Simulation summary

BaAu2Po2 (space group #44)
functional: r²SCAN+rVV10
net magnetic moment: 0.00 μB per atom

Cs2NbOBr5 (space group #107)
functional: r²SCAN+rVV10
calculated least direct gap: 1.65 eV

RhTeCl (space group #12)
functional: HSE
calculated band gap: 1.66 eV
measured: band gap 0.7 eV (295 K, transmission EELS excitation onset)

Ca2MgPt2 (space group #71)
functional: GGA-PBEsol
ratio of the highest to the lowest resistivity by direction: 1.53
phonon-limited resistivity at 300 K along the best direction: 7.94 μΩ cm
resistivity at 300 K of a square wire 8 nm wide: 18.5 μΩ cm

Ca2MgCd (space group #123), compare: mixture
functional: LDA against the same mixture
energy in LDA above the mixture of its competing phases: 7 meV per atom

RhHg2 (space group #225)
functional: r²SCAN
net magnetic moment: 0.00 μB per atom

Ti2CoGa8 (space group #123)
functional: r²SCAN, from the Fermi surface
mean plasma frequency: 4.53 eV

LiMgSn (space group #194)
functional: r²SCAN+rVV10
width of the hyperbolic range of photon energy: 0.04 eV
chroma C*: 8
lightness L*: 85
redness a*: -4
yellowness b*: -7
least plasma energy over polarisations: 4.95 eV

Sb2Se2S (space group P21/m)
functional: GGA-PBEsol
density: 5.59 g/cm³

LuInF6 (space group #148)
functional: the learned potential PET-MAD (at r²SCAN's structures)
formation energy by a learned potential: -3.589 eV per atom
height above the mixture of other formulas by a learned potential: 25 meV per atom
pressure by a learned potential at DFT's cell: -0.8 GPa

BeCO3·H2O (space group #1)
functional: HSE
calculated least direct gap: 7.79 eV

ZrSb2Se5 (space group C2/m)
functional: HSE06+D3
net magnetic moment: 0.00 μB per atom

Yb4Rh7Ge6 (space group #229)
functional: r²SCAN
volume: 17.0 Å³ per atom
measured: volume 16.53 Å³/atom (diffraction)

pyrite-type CoPS
functional: HSE
calculated band gap: 2.08 eV
measured: CoPS (pyrite-type derivative, tetragonal): band gap 0.4 eV (298 K)

TiVRe2 (space group #225)
functional: r²SCAN
rise of pressure for each kelvin at fixed volume and 300 K by r2SCAN: 4.36 MPa/K
absolute value of the mean linear thermal expansion at 300 K by r2SCAN: 5.4 10⁻⁶/K

Tl2CdAs2Te5 (space group #156)
functional: r²SCANh
net magnetic moment: 0.00 μB per atom

NaPd2Si2 (space group #139)
functional: GGA-PBEsol
phonon-limited resistivity at 300 K along the best direction: 15.74 μΩ cm
ratio of the highest to the lowest resistivity by direction: 1.02
phonon-limited resistivity at 77 K by Ziman's formula: 2.46 μΩ cm
rise of the phonon-limited resistivity with temperature at 300 K: 0.377 % per K
Drude lifetime of the electrons at 300 K: 12.1 fs
plasma energy in PBEsol: 5.05 eV

KCaIBr2 (space group #63)
functional: r²SCAN+rVV10
density-of-states mass of the electrons: 1.02 mₑ
electron mass in the lightest direction: 0.45 mₑ
electron mass in the heaviest direction: 2.36 mₑ
electrons' distance to the next band at their edge: 0.22 eV
density-of-states mass of the holes: 3.63 mₑ
hole mass in the lightest direction: 0.46 mₑ

LiF (space group #225)
functional: PBE0
calculated least direct gap: 12.29 eV
density: 2.67 g/cm³
measured: band gap 13.7 eV (rock salt, mostly low-temperature values), density 2.635 g/cm³ (298 K)

ThCl2 (space group #166)
functional: r²SCAN+rVV10
volume: 25.9 Å³ per atom

NiPtTe2 (space group #160)
functional: r²SCAN+rVV10
highest plasma frequency of any direction: 5.35 eV
mean plasma frequency within the layers: 5.35 eV

SiP2OF2 (space group P1)
functional: r²SCAN+rVV10
formation energy: -2.15 eV per atom

Ti2PH2 (space group P-3m1)
functional: anisotropic Eliashberg theory in PBEsol
superconducting temperature by anisotropic Eliashberg theory: 0.0 K

LuThO3I (space group #129)
functional: DD-r²SCANH with spin-orbit coupling
excess of the least direct gap over the band gap by DD-r2SCANH: 0.18 eV